Calculated properties

At the PBEsol level, Ga2AsSb (#156) shows a G_Hill of 34.87 GPa, a polycrystalline Young's modulus (Hill) of 87.24 GPa, an elastic constant C11 of 110.5 GPa, an elastic constant C12 of 35.16 GPa, an elastic constant C13 of 28.52 GPa and an elastic constant C33 of 120.0 GPa. According to PET-OMat-S (machine-learned potential), KCrSSe (#160) has a G_Hill of 30.45 GPa, a polycrystalline Young's modulus (Hill) of 75.56 GPa, an elastic constant C11 of 99.36 GPa, an elastic constant C12 of 25.33 GPa, an elastic constant C13 of 26.33 GPa and an elastic constant C33 of 83.75 GPa. According to SevenNet-l3i5 (machine-learned potential), ZrPbSi2O8 (#47) has a G_Hill of 74.06 GPa and a polycrystalline Young's modulus (Hill) of 194.8 GPa. At the PET-MAD-S 1.6 (machine-learned potential) level, GaAl2As3 (#156) (cell parameters taken from GaAl2P3) shows a G_Hill of 41.13 GPa, a polycrystalline Young's modulus (Hill) of 109.8 GPa, an elastic constant C11 of 176.6 GPa, an elastic constant C12 of 82.89 GPa, an elastic constant C13 of 72.38 GPa and an elastic constant C33 of 187.1 GPa. At the PBE level, AlSb (F-43m) shows a G_Hill of 29.08 GPa, a polycrystalline Young's modulus (Hill) of 73.03 GPa, an elastic constant C11 of 77.14 GPa, an elastic constant C12 of 36.20 GPa and an elastic constant C44 of 36.79 GPa. When it is measured, the shear modulus is 31.9 GPa, the Young's modulus is 83 GPa (polycrystal, 298 K), the C11 is 89.4 GPa (ZnS type, single crystal, adiabatic), the C12 is 44.2 GPa (single crystal, 298 K, adiabatic) and the C44 is 41.55 GPa (sphalerite, 300 K, ultrasonic wave propagation). According to MACE-MPA-0 (machine-learned potential), PdRh2O4 (#227) has a G_Hill of 14.10 GPa, a polycrystalline Young's modulus (Hill) of 41.12 GPa, an elastic constant C11 of 174.5 GPa, an elastic constant C12 of 160.9 GPa, an elastic constant C44 of 22.92 GPa and a polycrystalline Poisson's ratio ν (Hill average) of 0.459. At the r2SCAN level, anatase HfO2 shows a G_Hill of 49.20 GPa, a polycrystalline Young's modulus (Hill) of 136.2 GPa, an energy relative to the Pca21 phase of 13.05 meV per atom, a polycrystalline Poisson's ratio ν (Hill average) of 0.384 and a polycrystalline longitudinal sound velocity of 5.601 km/s. In experiments on HfO2 (P21/c), the shear modulus is 109.2 GPa (powder, sonic resonance at room temperature). In experiments on HfO2 (monoclinic, P21/c), the Young's modulus is 240 GPa (298 K). In experiments on HfO2 (phase not stated), the Poisson's ratio is 0.25 (bulk value). According to PBEsol, wurtzite InP has a G_Hill of 31.94 GPa, a polycrystalline Young's modulus (Hill) of 82.61 GPa, an elastic constant C11 of 112.7 GPa, an elastic constant C12 of 48.82 GPa and an elastic constant C13 of 36.42 GPa. In experiments on InP (F-43m), the shear modulus is 34.3 GPa (isotropic average of measured elastic constants) and the Young's modulus is 86 GPa. According to WC, C (Fd-3m) has a G_Hill of 508.4 GPa, a polycrystalline Young's modulus (Hill) of 1098 GPa, an elastic constant C11 of 1021 GPa, an elastic constant C12 of 141.8 GPa and an elastic constant C44 of 560.0 GPa. Experiment gives it a shear modulus of 532.23 GPa (cubic, 298 K, quasi-isotropic), a Young's modulus of 1200 GPa (diamond, 298 K), a C11 of 1076 GPa (diamond, 300 K), a C12 of 125 GPa (diamond, single crystal, 298 K, adiabatic) and a C44 of 550 GPa (diamond, single crystal, 298 K). At the Stillinger-Weber (force field) level, Zn2SeTe (#3) (remark: doubtful: it relaxed to a cell whose proportions differ from the given one's by over 8%) shows a G_Hill of 24.75 GPa and a polycrystalline Young's modulus (Hill) of 68.19 GPa. According to SevenNet-0 (machine-learned potential), Mn6CdGaC2 (#123) has a G_Hill of 37.16 GPa, a polycrystalline Young's modulus (Hill) of 101.4 GPa, an elastic constant C11 of 176.2 GPa, an elastic constant C12 of 91.64 GPa, an elastic constant C13 of 94.50 GPa and an elastic constant C33 of 212.2 GPa. At the MACE-MPA-0 (machine-learned potential) level, NaLaRu2O6 (#123) shows a G_Hill of 47.36 GPa, a polycrystalline Young's modulus (Hill) of 130.2 GPa, an elastic constant C11 of 235.4 GPa, an elastic constant C12 of 126.6 GPa, an elastic constant C13 of 141.2 GPa and an elastic constant C33 of 268.2 GPa. According to PET-MAD-S 1.6 (machine-learned potential), Li3Ag (#225) has a G_Hill of 8.54 GPa, a polycrystalline Young's modulus (Hill) of 23.04 GPa, an elastic constant C11 of 27.91 GPa, an elastic constant C12 of 24.33 GPa, an elastic constant C44 of 20.66 GPa and a polycrystalline Poisson's ratio ν (Hill average) of 0.350. At the PET-OMat-S (machine-learned potential) level, Ge3As4 (P-43m) shows a G_Hill of 28.13 GPa, a polycrystalline Young's modulus (Hill) of 68.86 GPa, an elastic constant C11 of 66.92 GPa, an elastic constant C12 of 28.88 GPa, an elastic constant C44 of 36.57 GPa and a polycrystalline Poisson's ratio ν (Hill average) of 0.224. At the PET-OMat-S (machine-learned potential) level, PbC3 (#115) (cell parameters taken from SnC3) shows a G_Hill of 57.06 GPa, a polycrystalline Young's modulus (Hill) of 158.2 GPa, an elastic constant C11 of 300.0 GPa, an elastic constant C12 of 164.0 GPa, an elastic constant C13 of 215.1 GPa and an elastic constant C33 of 332.4 GPa. According to PET-OMAD-S (machine-learned potential), TaSi3C2Ge2 (#8) has a G_Hill of 78.60 GPa, a polycrystalline Young's modulus (Hill) of 199.0 GPa, a polycrystalline Poisson's ratio ν (Hill average) of 0.266, a polycrystalline longitudinal sound velocity of 6.223 km/s, a polycrystalline transverse sound velocity of 3.514 km/s and a Debye temperature from elastic constants of 480.9 K.